Formula  Symmetry  Functional  Remark  Result  measured
(C$_{2}$H$_{3}$N)(CNI)  No. 160  HSE06 hybrid DFT  -  theoretical least direct gap 6.20 eV  -
Gd$_{3}$AgO$_{5}$  No. 160  r2SCAN+rVV10  -  theoretical least direct gap 3.12 eV  -
YICl  No. 11  r2SCAN+rVV10  -  theoretical least direct gap 0.78 eV  -
InHfTaO6  P312  HSE06 hybrid DFT  -  theoretical least direct gap 5.07 eV; density 8.79 g/cm³; energy above competing phases 150 meV/atom  -
Sr2LuSbO6  Fm-3m  r2SCANh  -  theoretical least direct gap 5.45 eV; density 6.81 g/cm³; energy above competing phases 36 meV/atom  density 6.9 g/cm³ (cubic)
strontium metaniobate  No. 25  HSE06 hybrid DFT  -  theoretical least direct gap 3.90 eV; density 4.99 g/cm³  SrNb2O6 (P21/c): band gap 4.18 eV (powder, UV-vis diffuse reflectance absorption edge); SrNb2O6 (monoclinic, P21/c): density 5.11 g/cm³ (298 K)
MnFeSe$_{2}$  No. 49  HSE06 hybrid DFT  -  theoretical least direct gap 2.25 eV  -
TaO2Cl2  Cmmm  HSE06 hybrid DFT  -  theoretical least direct gap 2.05 eV  -
ZnBe$_{2}$N$_{2}$  No. 166  HSE06 hybrid DFT  -  theoretical least direct gap 2.88 eV  -
KBa$_{4}$Sb$_{3}$O  No. 140  HSE06 hybrid DFT  -  theoretical least direct gap 1.70 eV  -
MgB$_{4}$C$_{2}$N$_{2}$  No. 26  r2SCAN meta-GGA  -  theoretical least direct gap 1.04 eV  -
ZrI2Br  Amm2  HSEsol  -  theoretical least direct gap 0.95 eV; density 4.65 g/cm³; energy above competing phases 6 meV/atom  -
barium manganese trioxide  No. 187  HSE06 hybrid DFT  -  theoretical least direct gap 3.53 eV  -
KErO2  R-3m  HSE06 hybrid DFT  4f levels left out  theoretical least direct gap 5.64 eV  -
SnBrCl  No. 26  r2SCAN+rVV10  -  theoretical least direct gap 3.13 eV; theoretical band gap with spin-orbit coupling 3.01 eV  -
sodium lithium carbonate  No. 189  HSE06 hybrid DFT  -  theoretical least direct gap 6.31 eV  -
Rb$_{3}$BP$_{2}$  No. 15  HSE06 hybrid DFT  -  theoretical least direct gap 2.56 eV  -
Ag2S  P4212  HSE06 hybrid DFT  -  theoretical least direct gap 1.48 eV  Ag2S (P21/c): band gap 1.0 eV (diffuse reflectance spectroscopy)
thallium cadmium trifluoride  No. 140  HSE06 hybrid DFT  -  theoretical least direct gap 4.86 eV  -
Cs$_{2}$Rb$_{7}$I$_{9}$  No. 38  r2SCAN meta-GGA  -  theoretical least direct gap 3.98 eV  -
AlSiCN  No. 156  HSE06 hybrid DFT  -  theoretical least direct gap 1.49 eV; density 3.19 g/cm³  -
KLuO2  R-3m  HSE06 hybrid DFT  -  theoretical least direct gap 5.45 eV  -
VP2O7  P21/c  r2SCAN+U  -  theoretical least direct gap 1.15 eV  -
AgAuF9  P1  GGA-PBE  -  theoretical least direct gap 0.59 eV  -